H2PbAlO2F3 (space group P-1), +2.4% biaxial strain in the (001) plane by DFT (PBEsol) => theoretical band-gap energy 4.45 eV
ordered In<sub>0.5</sub>Sc<sub>0.25</sub>Al<sub>0.25</sub>N (space group #6), +2% equibiaxial strain in (100) by DFT (PBEsol) => theoretical direct band gap 0.971 eV
ordered Sc<sub>0.6</sub>Ga<sub>0.2</sub>Al<sub>0.2</sub>N (space group #107), +0.75% equibiaxial strain in (001) by r2SCAN meta-GGA => average electron effective mass 0.29 mₑ
CdIn<sub>2</sub>Te<sub>4</sub> (space group #5) by DFT (PBE) => V/N 37.3 Å³ per atom; vs measured: CdIn2Te4 (I-4): volume 34.10 Å³/atom (diffraction)